Zn3Te2Br2 (space group No. 115) was studied in r2SCAN+rVV10, where its atomic volume equals 28.4 Å3/atom. A (001)-oriented surface of Pd4CaCsAs4 (space group No. 123) was studied in DFT (PBE), where its surface energy equals 0.24 J m⁻². CsCl-type PdSc was studied in r2SCAN meta-GGA, where its ΔEf equals -0.91 eV/atom. When it is measured, the formation enthalpy is -179 kJ/mol. Within r2SCAN meta-GGA, CdLi2Cl4 (space group No. 121) (non-spin-polarized) is found to have a ΔEf of -1.73 eV/atom.